Mg3CdS4 (magnesium cadmium sulfide) [P-43m] by HSE06 → computed E_gap 3.79 eV
AgCuZnSiTe3Se [P1] by HSE06 → computed E_gap 1.49 eV
CsMg3ZnPAs2 [Pmm2] by HSE06 → computed E_gap 1.79 eV
hexagonal WSi2 [P6_222], +1% equibiaxial strain in (10-10) by HSE06 → computed E_gap 0.39 eV [lab value: WSi2 (hexagonal, P6222): band gap 0.4 eV (film, thermal gap from intrinsic region above 800 K, metastable phase, sheet resistivity vs temperature)]
MgCd2Zn2S5 (magnesium cadmium zinc sulfide) [Imm2], +0.5% equibiaxial strain in (001) by mBJ → computed E_gap 3.15 eV
Na2In4I3Cl3 [C2] by r2SCANh → computed E_gap 2.18 eV
MoRu4Al3 [P4/mmm] by mTASK → computed E_gap 0.00 eV
Ca-Au-Al compound CaAuAl [P-62m] by HSE06 → computed E_gap 0.00 eV
GeAlSbSe [P3m1] by B3PW91 → computed E_gap 1.71 eV
Ca3As2 [P-3m1] by WC → computed E_gap 1.34 eV
Mg2Zn2S3Te [R3m], +0.75% biaxial strain in the (0001) plane by M05 → computed E_gap 2.22 eV
Hf2Mo2SSe5Te2 [Pm] by rVV10 → computed E_gap 0.00 eV
MoGeSi [C2/m] by HISS → computed E_gap 0.00 eV
SrSn4Se5 (strontium tin selenide) [Immm], -1% strain applied along the [010] axis by r2SCAN → computed E_gap 0.32 eV
Ti4TaWAl6 [C2/m] by HSE12s+SOC → computed E_gap 0.00 eV
V-Mo compound VMo [Pm-3m] by optB88-vdW → computed E_gap 0.00 eV
Li2SrSnTe3Se [Cm] by HSE06 → computed E_gap 1.46 eV
beta-Si3N4 by SG4 → computed E_gap 4.19 eV [lab value: Si3N4 (c (cubic), Fd-3m): band gap 4.8 eV]
palmierite-type Ba3V2O8, 12 GPa by r2SCAN → computed E_gap 4.36 eV [lab value: Ba3V2O8 (R-3m) at ambient pressure: band gap 3.8 eV (powder, diffuse reflectance)]
HgZn3S2Se2 [Pm], +2% strain applied along the [100] axis by PBEsol → computed E_gap 0.68 eV
Sr2Zn2GeSn [P-6m2] by HISS → computed E_gap 0.00 eV
SrMgAgAl2 [Imm2] by TPSS → computed E_gap 0.00 eV
Hf4N2AsTe [P-6m2], keeping the Hf4C2AsTe lattice by HSEsol → computed E_gap 0.00 eV
ZrAuZn [I4mm] by LDA → computed E_gap 0.00 eV